Computed values

MACE-MPA-0 (machine-learned potential) gives K3RbSeTe4 (space group R3m) a mean atomic volume of 45 Å^3/atom.

PBE predicts that ZrTiGe2 (space group P-6m2) (started as P3m1) has a mean atomic volume of 19 Å^3/atom.

PET-MAD-S 1.6+D3(BJ) (machine-learned potential) gives wurtzite CuCl (space group P63mc) a mean atomic volume of 19 Å^3/atom. In the lab, it shows a volume of 21.25 Å³/atom (diffraction).

PBE gives tetragonal Ba₂HfNbO₆ (space group #123) a mean atomic volume of 14 Å^3/atom.

PET-OMAD-S (machine-learned potential) predicts that InBP2 (space group P-4m2) (+3% biaxial strain in the (001) plane) has a mean atomic volume of 18 Å^3/atom.

PBEsol+D3(BJ) predicts that cuprite (copper(I) oxide) (-1.2% biaxial strain in the (001) plane) has a mean atomic volume of 12 Å^3/atom. As measured, unstrained Cu2O (Pn-3m) has a volume of 12.97 Å³/atom (diffraction).

rigid-ion Morse (force field) gives GeTiO4 (space group P-4m2) (remark: doubtful: it relaxed to a cell whose proportions differ from the given one's by over 8%) a mean atomic volume of 11 Å^3/atom.

PET-OMat-S (machine-learned potential) gives monoclinic CaMnSSe (space group #8) (+1.6% uniaxial strain along [100]) a mean atomic volume of 22 Å^3/atom.

PBE+D3(BJ) predicts that SbGaSe2Te (space group C2/m) (+2% biaxial strain in the (100) plane) has a mean atomic volume of 26 Å^3/atom.

rSCAN gives α-LiAlO2 (space group R-3m) (-2.4% biaxial strain in the (0001) plane) a mean atomic volume of 8 Å^3/atom. Experiment gives unstrained LiAlO2 (P41212) a volume of 10.43 Å³/atom (345 K, diffraction).

SevenNet-0 (machine-learned potential) gives trigonal TiNbWN₃ (space group #156) a mean atomic volume of 10 Å^3/atom.

LAK predicts that tetragonal NbSiC₂ (space group #115) has a mean atomic volume of 13 Å^3/atom.

PBE predicts that rhombohedral ordered GeS₀.₅Te₀.₅ (space group #160) has a mean atomic volume of 24 Å^3/atom.

vdW-DF-cx predicts that cubic SrSnO3 (space group Pm-3m) has a mean atomic volume of 14 Å^3/atom. Experiment gives SrSnO3 (Pnma) a volume of 13.13 Å³/atom (diffraction).

AM05 predicts that orthorhombic Zr₂TiVSi₄ (space group #25) (at 9 GPa) has a mean atomic volume of 15 Å^3/atom.

AM05 predicts that CuAlSn (space group I4mm) has a mean atomic volume of 18 Å^3/atom.